Simulation summary

crystal; space group; case; method; result; experiment
monoclinic Mg2Si2P3Sb; C2; -; GW (G0W0@LDA); computed smallest direct gap 1.535 eV; -
HfTiO4; Pmn21; on the lattice of HfZrO4; HSE06; computed smallest direct gap 2.760 eV; -
chalcopyrite CuBS2; -; (100)-plane biaxial strain: +2.25%; HISS; computed smallest direct gap 3.409 eV; unstrained CuBS2 (I-42d): band gap = 3.61 eV (powder, UV-Vis diffuse reflectance)
CdP2; Pna21; +2.4% biaxial strain in the (001) plane; M05-2X; computed smallest direct gap 4.349 eV; unstrained CdP2 (P43212): band gap = 2.06 eV (single crystal, 300 K)
cubic TiIrAs; F-43m; at the lattice parameters of TiCoAs; B1WC; computed smallest direct gap 2.970 eV; -
Sn3GeO8; Immm; -; mTASK; computed smallest direct gap 2.721 eV; -
Cd5STe4; I-4m2; -; HSE06; computed smallest direct gap 1.452 eV; -
monoclinic Rb2YBiS4; P2/m; at p = 4 GPa; r²SCAN+rVV10+SOC; computed smallest direct gap 2.091 eV; -
monoclinic AlGa2P2Sb; Cm; (100)-plane biaxial strain: +1%; TPSSh; computed smallest direct gap 1.506 eV; -
rhombohedral GaAlB2N4; R3m; at p = 9 GPa; AM05; computed smallest direct gap 3.880 eV; -
LuCuO2; R-3m; +1% biaxial strain in the (10-10) plane; B3PW91; computed smallest direct gap 4.538 eV; -
LaTaO4; Cmc21; -; r²SCAN+D3(BJ); computed smallest direct gap 3.970 eV; -
tetragonal NaInSnO4; I-4; at the lattice parameters of NaInGeO4; TASK; computed smallest direct gap 3.598 eV; -
rhombohedral CdZn2In2O6; R3m; -; BEEF-vdW; computed smallest direct gap 0.684 eV; -
monoclinic Zn2Cd2SeTe3; C2; -; PBEsol; computed smallest direct gap 0.766 eV; -
tetragonal Ti2Pt2PbSi; P-4m2; -; LAK; computed smallest direct gap 0.979 eV; -
HfZrGe2O8; I-4m2; +3% biaxial strain in the (100) plane; HSE06; computed smallest direct gap 5.848 eV; -
rhombohedral In3GaPAs3; R3m; -; HSEsol+SOC; computed smallest direct gap 0.154 eV; -
tetragonal Cd4SbAsI2; I-4; -; r²SCAN0; computed smallest direct gap 2.281 eV; -
chalcopyrite MgSiP2; I-42d; -; r²SCANh; computed smallest direct gap 2.091 eV; band gap = 2.34 eV (chalcopyrite, UV-vis-NIR transmittance)
tetragonal BeAg2SiO4; I-4; -; HSE06; computed smallest direct gap 3.082 eV; -
monoclinic Cs2BaCaZnSe4; Cm; -; LDA; computed smallest direct gap 1.433 eV; -
rhombohedral BaSiF6; R-3m; under uniaxial strain of +1% in the [0001] direction; HISS; "computed smallest direct gap 11.38 eV; ΔE vs. the undeformed cell 0.442 meV atom⁻¹; uniaxial stress (+ tensile, − compressive) 1.054 GPa"; -
Li2SrTiO4; I-42m; -; sX-LDA; "computed smallest direct gap 6.766 eV; directionally averaged hole effective mass (harmonic mean) 2.487 m0"; -